Simulation summary

| compound | symmetry | experiment | functional | remark | result |
|---|---|---|---|---|---|
| rock salt titanium monocarbide | Fm3̄m | shear modulus = 192.9 GPa (isotropic average), Young's modulus = 450 GPa, Poisson's ratio = 0.191, C11 = 500 GPa (cubic, single crystal, 298 K), C12 = 113 GPa (cubic, single crystal, 298 K) | HSEsol | - | G (polycrystalline average) 214 GPa; tensile modulus (isotropic) 514 GPa; polycrystalline Poisson's ratio ν 0.203; elastic tensor component C11 587 GPa; elastic tensor component C12 140 GPa; elastic tensor component C13 140 GPa |
| Ca10Ge16B6O51 | Pba2 | - | r²SCAN+rVV10 | - | cohesive energy per atom 5.74 eV/atom |
| AgCd₂GaS₄ | Pmn2₁ | - | r²SCAN | - | cohesive energy per atom 3.17 eV/atom |
| HoCoO3 | Pnma | volume = 10.27 Å³/atom (diffraction) | vdW-DF2 | - | mean atomic volume 11.1 Å3/atom |
| α-Sr3(PO4)2 | R-3m | bulk modulus = 89.5 GPa (powder, room-temperature synchrotron XRD in multianvil press to 20 GPa) | BLYP | - | bulk elastic modulus 75 GPa |
| stibnite Sb2S3 | Pnma | formation enthalpy = -36 kcal/mol (298 K) | HSE06+D3 | - | heat of formation -0.30 eV/atom |
| α-SrSiO3 | C2/c | formation enthalpy = -1633.9 kJ/mol, or -3.3868 eV/atom (298 K) | r²SCAN+D4 | - | heat of formation -3.30 eV/atom |
| goslarite (ZnSO₄·7H₂O) | - | formation enthalpy = -735.79 kcal/mol for ZnSO4(H2O)7 (298 K) | revPBE | - | heat of formation -1.00 eV/atom |
| bismuth telluride iodide (BiTeI) | P3m1 | - | r²SCAN+D4 | the highest of several in any direction | longitudinal optical phonon frequency at the Γ point 155 cm^-1 |
| cubic hafnium(IV) nitride | I4̄3d | bulk modulus = 250 GPa (cubic Th3P4 type, approximate, preliminary, pressure derivative fixed at 4) | revPBE | - | bulk elastic modulus 185 GPa |
| wurtzite ZnO | P63mc | refractive index = 2 (visible), size of the birefringence = 0.016 (hexagonal, at 589 nm) | r²SCANh | of the electrons alone, at long wavelengths | refraction index 1.98; Δn 0.0159 |
| HfAu₃ | Pmmn | - | vdW-DF-cx | - | a-axis length 4.788 Å; unit-cell parameter b 6.016 Å; lattice constant c 4.894 Å |
| cadmium antimonide (CdSb) | Pbca | - | HSE06+D3 | - | calculated lowest direct bandgap 0.91 eV |
| chalcopyrite zinc germanium arsenide | - | - | revTPSS | - | bulk elastic modulus 65 GPa |
| L21 Ni₂MnGa | - | formation enthalpy = -119 kJ/mol (give or take 0.04, by high-temperature direct reaction calorimetry) | r²SCAN+D3 | - | heat of formation -0.39 eV/atom |
| alpha′-gallium sesquisulfide | Cc | volume = 21.34 Å³/atom (294 K, diffraction) | optB86b-vdW | - | mean atomic volume 21.7 Å3/atom |